How well do first-principles methods describe beta-HfNI?

### Lattice constant c
| source | value | notes |
|---|---|---|
| PBE+D3(BJ) | 31.2 Å | calculated |
| r2SCAN+D3(BJ) | 31.48 Å | calculated |
| expt. | 31.329 Å | single crystal, single-crystal X-ray diffraction |

### Lattice constant a
| source | value | notes |
|---|---|---|
| PBE+D3(BJ) | 3.674 Å | calculated |
| r2SCAN+D3(BJ) | 3.679 Å | calculated |
| expt. | 3.689 Å | single crystal, single-crystal X-ray diffraction |